Calculated properties

monoclinic SiAsS [C2/m]; r²SCAN+rVV10; crystal density 3.30 g/cm³; decomposition energy ΔE_d (compound minus competing phases) 49 meV per atom; E_coh 4.03 eV per atom
Fe3Rh4Al [P4/mmm]; DFT-r2SCAN; heat of formation -0.5 eV per atom
orthorhombic MnLiO₂ [Pmmn]; PBE0; site magnetic moment (max.) 3.24 Bohr magnetons; saturation magnetization 0.00 T; magnetic energy difference ΔE = E_other − E_FM (lowest-energy other order) -93 meV per magnetic atom [lab value: ordered moment = 3.69 μB (for Mn, at 11 K, by neutron diffraction, on a powder)]
tetragonal Ga₄V₂Sc [I4/mmm]; DFT-r2SCAN; crystal density 6.45 g/cm³; decomposition energy ΔE_d (compound minus competing phases) -66 meV per atom; E_coh 4.04 eV per atom; DOS at E_F 0.42 per eV per atom
Zn2TeS [Cm]; DFT-r2SCAN; theoretical band gap 1.6 eV [lab value: ZnS0.5Te0.5 (alloy): band gap = 2.36 eV]
MnSb2F12 [P-1], (016) surface; r²SCAN+rVV10; surface energy per unit area 0.2 J m⁻²
orthorhombic Sc₂Se₃ [Fddd]; DFT-r2SCAN; bulk modulus B 52 GPa
orthorhombic AuLiS [Fddd]; DFT-r2SCAN; magnetic moment per atom 0.0 Bohr magnetons per atom